First-principles data

PW91 run on Al1 Mo1 Ru2 (Fm-3m), on the lattice of TaRu2Al finished: density of states within about 0.2 eV of the Fermi level = 1.032 states/eV per atom, mean Fermi velocity = 2.260 10⁵ m/s
HSE06 hybrid DFT run on Ge1 Si7 (P3m1) finished: computed smallest direct gap = 1.779 eV
SevenNet-l3i5 (machine-learned potential) run on Ge2 O6 Ti1 Zr1 (Pmm2) finished: volume = 13.7 Å³ per atom
PET-OMat-S (machine-learned potential) run on aluminium arsenide, +4.5% shear strain between [001] and [110] finished: energy relative to the unstrained cell = 7.561 meV/atom, shear stress = 2.313 GPa
r²SCAN+D3(BJ) run on Mo2 S3 Te1 (P3m1), -3% biaxial strain in the (0001) plane finished: mean electron effective mass = 0.54 electron masses
PET-OMat-S (machine-learned potential) run on beta-cristobalite silicon(IV) oxide (Fd-3m), +1.2% uniaxial strain along [001] finished: volume = 17.3 Å³ per atom [expt.: unstrained SiO2 (Fd-3m): volume = 15.04 Å³/atom (diffraction)]
PBE+D3(BJ) run on WMoSe2Te2 (P3m1), -1.5% biaxial strain in the (0001) plane, other dimensions held (remark: doubtful: the k-points may have missed a band edge, or a crossing of bands) finished: mean electron effective mass = 0.43 electron masses
DFT (PBE) run on Ag4 Sc1 Zn3 (Im-3m) finished: density = 8.059 g/cm³, mean distance to the nearest neighbour = 2.823 Å, lattice constant a = 6.520 Å, mean distance from the Zn site to its 8 nearest neighbours = 2.823 Å